First-principles data

As measured, ZrSiO4 (I41/a) has a = 4.738, c = 10.506 Å. According to r2SCAN, reidite (ZrSiO4) (space group I41/a) has an a-axis lattice constant of 4.742 Å and a lattice parameter c of 10.53 Å.
According to r2SCAN, Ga$_6$P$_4$AsSb (space group Pm) has an a-axis lattice constant of 6.863 Å, a lattice constant b of 3.960 Å and a lattice parameter c of 9.711 Å.